formula	symmetry	system	theory	remark	result	measured
tetragonal SnCl₂F	No. 139	in the PbCl₂F lattice	hybrid DFT (HSE06)	-	calculated band gap E_g 2.67 eV	-
tetragonal Cu₂ZnGeTe₄	No. 82	-	rSCAN	doubtful: it includes the strain energy of another functional's geometry	E_form -0.23 eV per atom	-
cubic SrCa₃Po₄	No. 221	-	DFT (LDA)	-	calculated minimum direct band gap 1.360 eV	-
orthorhombic LaPdAl	No. 62	-	PET-OMat-S (machine-learned potential)	-	Hill-averaged shear modulus G_H 23.52 GPa; Young's modulus (Voigt–Reuss–Hill average) 64.07 GPa; ν_H 0.362; longitudinal wave velocity of the polycrystalline aggregate 4.005 km s⁻¹; polycrystalline shear wave velocity 1.861 km s⁻¹; Debye temperature from elastic constants 222.0 K	-
VW2Si6	Immm	at 12 GPa	DFT (r2SCAN)	-	unit-cell parameter a 3.132 Å; length of lattice vector b 7.681 Å; unit-cell parameter c 9.363 Å; D_calc 8.658 g/cm3; average nearest-neighbor distance 2.528 Å; shortest bond length from Si to its first coordination sphere 2.511 Å	-
tetragonal Ti₅MoCo₄	No. 123	-	DFT (PBEsol)	-	average volume per atom 13.1 Å³ per atom	-
MoP	P63/mmc	-	TPSS	-	density of states within about 0.2 eV of the Fermi energy 0.424 states/eV per atom; mean magnitude of the group velocity on the Fermi surface 5.916 10⁵ m/s	-
triclinic C₃H₆N₁₀O₃	No. 1	under 6 GPa pressure	PBEsol+D3(BJ)	-	m_h* (harmonic average over directions) 1.752 m0	-
monoclinic GeSi₁₃	No. 8	-	DFT (LDA)	doubtful	effective mass of electrons 0.26 m0	-
tetragonal uranium diantimonide (USb₂)	No. 129	-	MS1	doubtful: the cells may be in different spin or electronic states, so their differences needn't come from the stated change	density of states within about 0.4 eV of the Fermi energy 2.072 states/eV per atom; maximum local spin moment 1.941 μB	ordered moment 1.9 μB (single crystal, for U, elastic neutron scattering)
monoclinic MgPbSn₂Se₄	No. 10	strained +1.8% in shear between [100] and [010]	r2SCAN0	-	calculated minimum direct band gap 0.296 eV	-
rhombohedral zirconium diiodide (ZrI₂)	No. 160	-	MN12-SX	-	calculated band gap E_g 0.82 eV	ZrI2 (α (β-MoTe2 type), P21/m): band gap 0.1 eV (approximate, electrical)